Simulation summary

Formula, Symmetry, System, Theory, Remark, Result, experiment
ScGaAl2N4, "Cmmm, no. 65", [100] axis strained uniaxially by -1.2%, DFT (r2SCAN), -, calculated direct band gap 2.772 eV, -
NbPO5, P4/nmm, "+1.6% biaxial strain in the (100) plane, other dimensions held", DFT-PBEsol, -, calculated direct band gap 3.496 eV, -
BaMgPF, "P4/nmm, no. 129", -, N12-SX, -, calculated direct band gap 2.318 eV, -
B2NP, "I-42d, no. 122", "under biaxial strain of -3.6% in the (001) plane, other dimensions fixed", TASK, -, calculated direct band gap 3.254 eV, -
GaAl2BN4, I-42m, at 3 GPa, LC-ωPBE, -, calculated direct band gap 9.510 eV, -
ScSi2NbO8, I-4, -, hybrid DFT (HSE06), -, calculated direct band gap 4.455 eV, -
BeZn2S3, P3m1, at 1 GPa, hybrid DFT (HSE06), -, calculated direct band gap 4.022 eV, -
Au3PS4, "Pmn21, no. 31", -, hybrid DFT (HSE06), -, calculated direct band gap 2.339 eV, -
BiAlSe3, "R3m, no. 160", -, optB86b-vdW, -, calculated direct band gap 0.822 eV, -
GaB2P3, P3m1, at 4 GPa, hybrid DFT (HSE06), -, calculated direct band gap 2.151 eV, -
Cd3Mg2Se5, R3m, +2.4% shear strain between [1-100] and [11-20], hybrid DFT (HSE06), -, calculated direct band gap 1.884 eV; strain energy per atom 0.973 meV atom⁻¹; shearing stress (τ) 0.465 GPa, -
ordered K0.5Na1.5S, "P-4m2, no. 115", -, DSH, -, calculated direct band gap 4.570 eV, -
WMo2S2Se4, "Cm, no. 8", -, HSE06+D3(BJ), -, calculated direct band gap 1.711 eV, -
LiAgGa2Se3Te, "P1, no. 1", -, hybrid DFT (HSE06), -, calculated direct band gap 2.182 eV, -
orthorhombic BeSiN2, -, pressure: 5 GPa, r²SCAN+D3(BJ)-ATM, -, calculated direct band gap 5.947 eV, -
CaSe, "R3m, no. 160", -, GW (G0W0@HSE06), -, calculated direct band gap 4.450 eV, "CaSe (NaCl type, Fm-3m): smallest direct gap 4.9 eV (single crystal, 2 K, direct gap at X point)"
K3InP2, "Ibam, no. 72", -, hybrid DFT (HSE06), -, calculated direct band gap 1.564 eV, -
Pb2CdS2Se, "Cm, no. 8", (001) in-plane biaxial strain of +2%, LC-ωPBE+SOC, -, calculated direct band gap 4.895 eV, -
Zn2GeO4, "Imma, no. 74", in the unit cell of Zn2ZrO4, hybrid DFT (HSE06), -, calculated direct band gap 2.643 eV, unstrained Zn2GeO4 (R-3): band gap 4.68 eV
HfSnPt2Se8, P2/m, -, HSE06+D3(BJ), -, calculated direct band gap 0.915 eV; hole effective mass (harmonic mean over directions) 0.319 m0, -
Ba2SrAs2, P-3m1, +0.75% biaxial strain in the (0001) plane, MGGAC, -, calculated direct band gap 1.268 eV, -
B2AsSb, R3m, -, DD-RSH-CAM, -, calculated direct band gap 1.877 eV, -
rhombohedral BiFeO3, R3c, -2% biaxial strain in the (10-10) plane, AM05, -, calculated direct band gap 0.850 eV, -
Al3P2As, "Imm2, no. 44", -, DD-r²SCANH, -, calculated direct band gap 2.498 eV, -
HgScOSe, "C2/m, no. 12", -, hybrid DFT (HSE06), -, calculated direct band gap 2.031 eV, -
SiC, "Imm2, no. 44", (100) in-plane biaxial strain of -1.6%, hybrid DFT (HSE06), -, calculated direct band gap 2.601 eV, "unstrained SiC (3C, F-43m): smallest direct gap 5.8 eV (X5v-X1c critical point transition, assigned with band calculation, reflectivity)"
rhombohedral perovskite LaGaO3, -, (0001) in-plane biaxial strain of +3.6%, hybrid DFT (HSE06), -, calculated direct band gap 4.700 eV, unstrained LaGaO3 (Pnma): band gap 4.4 eV
CdAl4P4Te, "R3m, no. 160", [11-20] axis strained uniaxially by +1%, vdW-DF-cx, doubtful: the gap is so narrow that the bands may be crossed or inverted, calculated direct band gap 0.822 eV, -
ordered Sc0.5Al0.5N, "P3m1, no. 156", (0001) in-plane biaxial strain of -0.8%, hybrid DFT (HSE06), -, calculated direct band gap 4.253 eV, -
ordered Ga0.5Al0.5As, "Pmm2, no. 25", in the unit cell of GaAlP2, hybrid DFT (HSE06), -, calculated direct band gap 1.826 eV, -
ordered Mg0.5Hg0.5S, "R-3m, no. 166", -, DFT (r2SCAN), -, calculated direct band gap 2.326 eV, -
Mg3MoP4, "Pmn21, no. 31", -, hybrid DFT (HSE06), -, calculated direct band gap 1.439 eV, -